How well do first-principles methods describe LiCN (Pnma)?

Formation energy. Calculations give -0.22 eV/atom with DFT-PBEsol, -0.326 eV/atom with PET-OMat-S+D3(BJ) (machine-learned potential), -0.324 eV/atom with r²SCAN+rVV10, -0.334 eV/atom with r²SCANh, -0.33 eV/atom with DFT-r2SCAN, -0.298 eV/atom with DFT-HSE06 and -0.262 eV/atom with DFT-PBE. Measurements give -121 kJ/mol, or -0.418 eV/atom (formation enthalpy).

Density. Calculations give 1 g/cm³ with DFT-PBE, 1.17 g/cm³ with r²SCAN+rVV10, 1.049 g/cm³ with DFT-PBEsol, 1.019 g/cm³ with DFT-HSE06, 1.05 g/cm³ with DFT-r2SCAN and 1.05 g/cm³ with r²SCANh. Experiment gives 1.0755 g/cm³ (orthorhombic), 1.025 g/cm³ (orthorhombic) and 1.075 g/cm³ (298 K).

Volume. Calculations give 17.48 Å³/atom with DFT-r2SCAN, 15.5 Å³/atom with PET-OMat-S+D3(BJ) (machine-learned potential), 17.43 Å³/atom with r²SCANh, 16.92 Å³/atom with PET-OMAD-S (machine-learned potential), 18.3 Å³/atom with DFT-PBE, 17.62 Å³/atom with PET-MAD-S 1.6 (machine-learned potential), 17.4 Å³/atom with DFT-PBEsol, 15.52 Å³/atom with r²SCAN+rVV10 and 17.78 Å³/atom with DFT-HSE06. Experiment gives 17.69 Å³/atom (diffraction).